Q: What does r2SCAN+U with independent particles and HSE06's gap, where absorption reaches 1 per μm give for Cs6GaInNb8O48W8 (space group P1) (gap: HSE06, wavelength: 589, thickness: 500) (remark: by direct transitions alone, 0.07 eV above the indirect gap)?
A: The photon energy at α = 1 × 10⁴ cm⁻¹ is 3.47 eV.

Q: What does r2SCAN give for the (0 0 1) surface plane of Ge3Zr2 (space group Pmmn)?
A: The work function Φ is 5.22 eV.

Q: What does HSE06+D3 give for AuIn11Se36Si12 (space group P1)?
A: The volume is 23.6 Å³ per atom.

Q: What does HSE06 give for ilmenite-type GeO3Zn (space group R-3)?
A: The calculated electronic band gap is 4.45 eV.

Experiment gives KNb3O8 (Cmcm) a band gap of 3.7 eV (powder).
Q: What does HSE06 give for KNb3O8 (space group Cmcm)?
A: The calculated smallest valence-to-conduction band separation at the same k-point is 4.35 eV, the calculated energy gap including spin-orbit interaction is 4.20 eV, the D_calc is 4.06 g/cc and the decomposition energy (negative if stable) is -7 meV atom⁻¹.

Q: What does PBEsol give for Al2Cs3F6H3 (space group P63/m)?
A: The (∂Eg/∂T)_V at T ≈ 300 K (fixed cell) is -1.803 meV/K, the ε∞ (PBEsol) is 1.90, the ε0 (PBEsol) is 4 and the average polar phonon energy (PBEsol) is 31 meV.

Q: What does HSE06 give for Mg3O6Te (space group C2/c)?
A: The calculated electronic band gap is 4.62 eV.

Task: estimate the r2SCAN result for FeNiAs2 (space group Pmc21) (no spin).
Answer: E_f -0.11 eV per atom

Q: What does r2SCAN give for the (1 1 0) surface plane of half-Heusler AuMgSn?
A: The E_surf is 0.90 J m-2.

Q: What does r2SCAN give for the (1 0 0) surface plane of GdN3W (space group Pna21)?
A: The E_surf is 1.31 J m-2.

Q: What does r2SCAN give for ordered Mg0.8Cd0.2Te (space group I-4)?
A: The high-frequency dielectric constant ε∞ (r2SCAN) is 5.35.

Task: estimate the HSEsol result for Bi9Ca4CdO30Sb (space group P3).
Answer: net magnetization 0.00 μB/atom